Crystal, Space group, System, Method, Remark, Static dielectric constant κ, lab value
Cd3ZnS4, "P-43m, #215", -, DFT (PBEsol), doubtful, 9.7, -
YAuO2, P63/mmc, +0.5% biaxial strain in the (0001) plane, DFT (PBEsol), -, 12.0, -
CuSnCl3, Pm, -, DFT (PBEsol), doubtful, 16.3, -
double perovskite Cs2AgAsCl6, -, -, DFT (PBEsol), -, 13.2, -
CsHI2, "I4/mcm, #140", -, DFT (PBEsol), -, 7.5, -
CdZnS2, P-4m2, "+1.6% biaxial strain in the (110) plane, other dimensions held", DFT (PBEsol), doubtful, 10.1, -
Zr3Pt2NiSi3, "P3m1, #156", -, DFT (PBEsol), doubtful, 22.1, -
FrLiHgTe2, "I-4m2, #119", -, DFT (PBEsol), doubtful, 14.6, -
LiInTe2, "I-42d, #122", lattice fixed to that of LiGaTe2, DFT (PBEsol), -, 10.3, "unstrained LiInTe2 (tetragonal, I-42d): static permittivity = 7.9"
NaSr2Ca2B3N6, "Fmmm, #69", -, DFT (PBEsol), -, 14.5, -
scheelite-type RbReO4, -, "biaxially strained by +3% in the (100) plane, cell otherwise fixed", DFT (PBEsol), -, 6.0, -
Ca2SeF2, P-3m1, -, DFT (PBEsol), -, 9.7, -
C6H28N6S6Pb2, "P-1, #2", -, DFT (PBEsol), -, 6.5, -
double perovskite Ba2CdWO6, -, -, DFT (PBEsol), doubtful, 42.1, -
NaBSe2, "I-42d, #122", -, DFT (PBEsol), -, 10.1, -
SrPbMgH6, P3m1, -, N12, -, 41.3, -
KNa4Br5, "Immm, #71", -, DFT (PBEsol), -, 7.3, -
Li2HgSiS2Se2, "Fmm2, #42", -, r²SCAN+D3(BJ), -, 11.1, -
Mg2ZnO3, "I4/mmm, #139", -1% isotropic strain within the (100) plane, DFT (PBEsol), -, 13.1, -
PbZn3S2Se2, "Cmm2, #35", -, DFT (PBEsol), -, 14.1, -
Sr2MgSO6, Fm-3m, -, DFT (PBEsol), -, 14.3, -
H-type La2Si2O7, -, +0.8% strain applied along the [010] axis, DFT (PBEsol), -, 15.2, -
Li3N, P6/mmm, -, DFT (PBEsol), doubtful, 11.0, "static permittivity = 10.5 (in the basal plane, infrared reflectivity)"
Li2PbO3, Cmc21, on the lattice of Li2GeO3, DFT (PBEsol), doubtful, 12.1, -
La2SiO5, "C2/c, #15", +1.5% isotropic strain within the (001) plane, r2SCAN meta-GGA, -, 13.2, -
Li3PO4, "I-42m, #121", -, DFT (PBEsol), -, 5.5, -
Na2CrO4, "R-3, #148", +1% isotropic strain within the (0001) plane, r2SCAN meta-GGA, -, 6.4, -
CaC2, "P-1, #2", P-1 starting geometry (form 2), DFT (PBEsol), -, 9.4, -
Rb2TeCl4Br2, I4/mmm, -, DFT (PBEsol), -, 11.3, -
Ruddlesden-Popper Sr2TiO4, -, +0.5% isotropic strain within the (001) plane, DFT (PBEsol), -, 75.7, "unstrained Sr2TiO4 (Ruddlesden-Popper n=1, I4/mmm): static permittivity = 37.4 (ceramic, 300 K, dielectric measurement)"
ZnGaAlS4, "I-4, #82", at 1 GPa, DFT (PBEsol), -, 8.6, -
Cs2AgBiBr6 double perovskite, -, at 3 GPa, DFT (PBEsol), -, 12.2, -